LaInF<sub>6</sub> in Fm-3m, cubic, neutral La interstitial (La<sub>i</sub>), 32 atoms per supercell, pure elements as reference
functional: r²SCAN
ΔE<sub>f</sub>: -0.03 eV

ordered LiHf<sub>0.25</sub>Ti<sub>0.75</sub>RhPb in P-43m, cubic
functional: MACE-MPA-0+D3(BJ) (machine-learned potential)
formation energy per atom: -0.47 eV atom⁻¹

Ca2PtAs2, (001) film, about 10 Å thick (on the ordered crystal's own axes), with Bi for the outermost As
functional: GGA-PBEsol
electron work function: 4.48 eV

TiS2I2, sheet
functional: HISS
VBM depth below vacuum: 6.73 eV

Rh<sub>8</sub>Pt in I4/mmm, tetragonal
functional: GGA-PBEsol
frequency of the lowest Γ-point optical mode (negative values denote imaginary frequencies): 133.9 cm⁻¹

Co<sub>2</sub>AgCu in I4/mmm, tetragonal, neutral Co vacancy (V<sub>Co</sub>), 36 atoms per supercell, pure elements as reference
functional: MACE-MPA-0 (machine-learned potential)
ΔE<sub>f</sub>: 0.46 eV

VTiSi4 in F222
functional: PBEsol+DMFT
largest local d moment surviving at long times in the paramagnet: 0.135 μB
max. d-shell μ<sub>inst</sub>: 1.836 μB
quasiparticle mass renormalisation: 1.148

Nb<sub>2</sub>TiSe<sub>6</sub>, two-dimensional (2D) nanosheet
functional: r²SCAN
lattice parameter a: 3.516 angstrom
cell length b: 18.37 angstrom
thickness excluding van der Waals radii: 3.302 angstrom

IrAgPtNiAl<sub>4</sub> in Amm2, orthorhombic
functional: GGA-PBEsol
theoretical band gap: 0.00 eV

Cs<sub>2</sub>BaCd<sub>2</sub>Se<sub>4</sub> in C2/m, monoclinic, (010)-oriented surface, 8.9 Å thick film
functional: HISS+SOC
remark: doubtful: it includes the strain energy of another functional's geometry
surface energy γ: 0.43 J/m²

Fe<sub>3</sub>Pt<sub>4</sub>Ni<sub>5</sub> in P-4m2, tetragonal, neutral antisite Ni on the Fe sublattice (Ni<sub>Fe</sub>) (next to 6 Ni and 6 Pt), 48-site supercell
functional: GGA-PBEsol
density of states within about 0.4 eV of the Fermi energy: 0.969 states/eV per atom
degree of spin polarisation around E<sub>F</sub>: -49.84 %
net spin magnetisation per cell: 52.74 μB
maximum local spin moment: 3.084 μB

Ba3Sr2Pt in Immm
functional: r²SCAN
formation energy per atom: -0.36 eV atom⁻¹

Ta5NbSi4 in P4/m
functional: rSCAN
remark: doubtful: it includes the strain energy of another functional's geometry
enthalpy of mixing ΔH<sub>mix</sub> from the P4/mbm end members Nb<sub>3</sub>Si<sub>2</sub> and Ta<sub>3</sub>Si<sub>2</sub>: 10.16 meV per atom

LaRh<sub>2</sub>B<sub>2</sub>N in I4/mmm, tetragonal, (100)-oriented surface, 7.7 Å thick film
functional: r²SCAN
average nearest-neighbor distance: 1.884 angstrom
film thickness (nucleus to nucleus): 5.750 angstrom
minimum atomic pair distance r<sub>min</sub>: 1.406 angstrom

In3GaS4 in Pm, Se substituting for S (site 4 of 4), 1 in 16
functional: HLE17
theoretical maximum gap around the Fermi energy: 2.036 eV
theoretical HOMO-LUMO gap: 2.036 eV

1T-VSe2 in P-3m1, Sb substituting for V, 1 in 9
functional: rVV10
density of states within about 0.4 eV of the Fermi energy: 0.665 states/eV per atom
degree of spin polarisation around E<sub>F</sub>: 16.56 %
net spin magnetisation per cell: 1.748 μB
maximum local spin moment: 0.920 μB

Mg<sub>5</sub>Ag<sub>6</sub>Al in C2/m, monoclinic, Mg-site Mn (Mn<sub>Mg</sub>) (site 3 of 3), 1 out of 10
functional: r²SCAN
substitution energy E<sub>sub</sub>: 0.63 eV

Pt<sub>3</sub>Pd<sub>5</sub> in R-3m, rhombohedral, neutral Pd vacancy (V<sub>Pd</sub>) (site 1 of 3), Pt-rich case, periodic cell with 32 atoms
functional: GGA-PBEsol
ΔE<sub>f</sub>: 1.17 eV

NbMoCr<sub>4</sub> in F-43m, cubic
functional: MVS
density of states within about 0.4 eV of the Fermi energy: 1.275 states/eV per atom

Co<sub>2</sub>B in I4/mcm, tetragonal
functional: GGA-PBEsol
density of states within about 0.4 eV of the Fermi energy: 1.058 states/eV per atom
degree of spin polarisation around E<sub>F</sub>: -47.58 %
maximum local spin moment: 0.961 μB
measured: ordered moment = 0.764 μB (for Co, saturation magnetization)

LaSc<sub>5</sub>Zn<sub>4</sub> in P4/mmm, tetragonal, (101)-oriented surface, 6.5 Å thick film
functional: GGA-PBEsol
electron work function: 3.48 eV

Ni<sub>8</sub>N in Fm-3m, cubic, (111)-oriented surface, 16.4 Å thick film
functional: r²SCAN
density of states within about 0.2 eV of the Fermi energy: 1.182 states/eV per atom
degree of spin polarisation around E<sub>F</sub>: -51.68 %
maximum local spin moment: 1.009 μB

Zr<sub>2</sub>GaN in R3m, rhombohedral, (11-20)-oriented surface, 8.1 Å thick film
functional: HSE
theoretical band gap: 0.00 eV

ScOBr in Pmmn, orthorhombic, two-dimensional (2D) nanosheet, 1L nanosheet
functional: r2SCAN+D3(BJ)-ATM
VBM depth below vacuum: 7.61 eV

Mn<sub>2</sub>Rh<sub>3</sub>Ge in Cmmm, orthorhombic, (010)-oriented surface, 6.4 Å thick film
functional: HSE
density of states within about 0.2 eV of the Fermi energy: 0.322 states/eV per atom
degree of spin polarisation around E<sub>F</sub>: 14.98 %
maximum local spin moment: 4.405 μB

ordered Ta<sub>0.125</sub>Nb<sub>0.875</sub>As<sub>0.125</sub>P<sub>0.875</sub> in P2, monoclinic, neutral Nb vacancy (V<sub>Nb</sub>) (site 1 of 5), 32 atoms per supercell, pure elements as reference
functional: r2SCAN+SOC
remark: doubtful: it includes the strain energy of another functional's geometry
ΔE<sub>f</sub>: 4.74 eV

InGa<sub>3</sub>Al<sub>2</sub>N<sub>6</sub> in P31m, trigonal
functional: MVS
theoretical band gap: 2.94 eV

BaSr<sub>2</sub>RhO<sub>5</sub> in Immm, orthorhombic, (010)-oriented surface, 11.9 Å thick film
functional: HSE
remark: doubtful
electron work function: 4.28 eV

Tl<sub>2</sub>O in R-3m, rhombohedral, two-dimensional (2D) nanosheet, 1L nanosheet
functional: rev-vdW-DF2
VBM depth below vacuum: 4.99 eV

Zr4BN2 in Cmcm, C substituting for N, 1 in 12
functional: GGA-PBEsol
substitution energy E<sub>sub</sub>: 2.08 eV

Ti<sub>13</sub>Co<sub>2</sub> in P-1, triclinic, neutral antisite Ti on the Co sublattice (Ti<sub>Co</sub>), 30-site supercell
functional: HSE
density of states within about 0.4 eV of the Fermi energy: 0.726 states/eV per atom

Sc<sub>5</sub>S<sub>2</sub> in C2/c, monoclinic, (001)-oriented surface, 6.2 Å thick film
functional: HSE
remark: doubtful: it includes the strain energy of another functional's geometry
surface energy γ: 1.27 J/m²